{"formula": "Co3 Fe1 Pd3", "sg": "Imm2, orthorhombic", "case": "12 GPa", "xc": "EAM (force field)", "cell volume per atom [Å^3/atom]": 12.2}
{"formula": "H4 N2 Yb1", "sg": "I41/amd, tetragonal", "xc": "HSE", "cell volume per atom [Å^3/atom]": 9.5, "expt.": "volume = 10.04 Å³/atom (293 K, diffraction)"}